DFT results

- Ni4SnSi3 in Cmm2: r2SCAN θ$_{D}$ from the mean sound velocity 419.6 K
- Ag1 Cu2 Mn1 Se4 in #1: MACE-MPA-0 (machine-learned potential) formation energy per atom -0.22 eV/atom
- Nb1 O5 V1 in #129, +0.75% uniaxial strain parallel to [100]: optB88-vdW m$_{h}$* (harmonic average over directions) 2.236 m_0, E$_{strained}$ − E$_{unstrained}$ 0.322 meV atom⁻¹, σ (uniaxial, tension positive) 1.025 GPa
- Br4 I2 Nb1 Tl2 in #139: LDA D(E) averaged from about 0.2 eV below to about 0.2 eV above E$_{F}$ 0.950 states/eV per atom
- Au6 Bi1 Ni1 in #123, in the Pd$_{6}$NiBi lattice: PET-OMat-S (machine-learned potential) bulk elastic modulus 253 GPa
- Cs1 F5 Mn1 Rb1 in #47: HSE06 highest spin magnetic moment among all atomic sites 3.771 μB
- Ag4CdHgSn2S4Se4 in P1: r2SCAN volume 26.2 A^3/atom
- Ge1 O4 Si1 in #113: PBEsol static dielectric constant κ 12.4
- Cl3 F3 Ge1 Si1 in #12: HSE06+D3 volume 25.1 A^3/atom
- Ge4 Hf1 Ni2 Ti1 in #99: LDA (remark: doubtful: it includes the strain energy of another functional's geometry) formation energy per atom -0.56 eV/atom
- Al2 In3 P2 Sb3 in #160: r²SCAN50 calculated E$_{gap}$ 2.35 eV
- Au9In3Bi2Sb in R3: r2SCAN lattice parameter a 8.063 Å, density 12.82 g/cm3, average nearest-neighbor distance 2.766 Å, shortest In–X distance (X in the first shell) 2.748 Å
- Y2Ir2Co in Immm: N12 volume 18.8 A^3/atom
- Ba3 Ga2 O6 in #139: WC (remark: doubtful: it includes the strain energy of another functional's geometry) formation energy per atom -2.51 eV/atom
- BaLaSe2F in P4/nmm: HSE06 calculated E$_{gap}$ 1.00 eV
- O2 Sb3 Se3 in #139: MACE-MPA-0+D3(BJ) (machine-learned potential) formation energy per atom -0.73 eV/atom
- Mo1 Se6 W2 in #187, +0.75% biaxial strain parallel to (0001): r²SCAN+D3(BJ) m$_{h}$* (harmonic average over directions) 0.868 m_0, E$_{strained}$ − E$_{unstrained}$ 1.579 meV atom⁻¹, average in-plane stress (tensile positive) 1.679 GPa
- In6NSb2PAs2 in Cm, +2.4% biaxial strain in the (001) plane, other dimensions held: HSE06 D(E) averaged from about 0.4 eV below to about 0.4 eV above E$_{F}$ 0.079 states/eV per atom, E$_{strained}$ − E$_{unstrained}$ 12.54 meV atom⁻¹, average in-plane stress (tensile positive) 2.918 GPa
- Mo2Co5NiAl4 in I4/mmm: r²SCAN+rVV10 volume 11.7 A^3/atom
- Hf1 Se6 Zr5 in #189: optB86b-vdW D(E) averaged from about 0.4 eV below to about 0.4 eV above E$_{F}$ 0.466 states/eV per atom
- Ag3 Cu1 Se2 in #72: HSE06 (remark: doubtful: it includes the strain energy of another functional's geometry) formation energy per atom -0.16 eV/atom
- Ta16Cu2Au2AlGa3 in I422: PET-MAD-S 1.6 (machine-learned potential) volume 16.9 A^3/atom
- C$_{2}$H$_{8}$MgN$_{2}$O$_{4}$Te$_{2}$ in #14, pressurized to 8 GPa: rVV10 (remark: doubtful) m$_{h}$* (harmonic average over directions) 0.908 m_0
- Ba3 Ca1 O9 Si2 in #164: MACE-MPA-0 (machine-learned potential) volume 13.1 A^3/atom
- Ni4 Ti3 in #139: BEEF-vdW volume 13.3 A^3/atom [experimental value: Ni4 Ti3 (R-3): volume = 13.03 Å³/atom (293 K, diffraction)]
- Ga1 In1 S3 in #160: r²SCAN+D3(BJ) (remark: doubtful) m$_{h}$* (harmonic average over directions) 0.798 m_0
- H1 Lu1 Se1 in #187: HSEsol calculated E$_{gap}$ 2.04 eV
- Ba4 Na1 O12 Ta3 in #229, under +4.5% shear between [110] and [001]: HSEsol+SOC (remark: doubtful: the result may have an error that comes from the set-up or the analysis) m$_{h}$* (harmonic average over directions) 0.904 m_0
- B2 Cd1 F2 O3 in #157: LDA (remark: doubtful: it includes the strain energy of another functional's geometry) formation energy per atom -2.53 eV/atom
- Be4 Hg2 S3 Se3 in #156: PBEsol formation energy per atom -0.58 eV/atom
- P4 Se1 Y5 in #166: GAM D(E) averaged from about 0.2 eV below to about 0.2 eV above E$_{F}$ 0.201 states/eV per atom
- Al3 As2 Ga1 P2 in #38: HSE06 lattice parameter a 3.938 Å, unit-cell edge length b 7.877 Å, c 11.14 Å, density 3.483 g/cm3, average nearest-neighbor distance 2.398 Å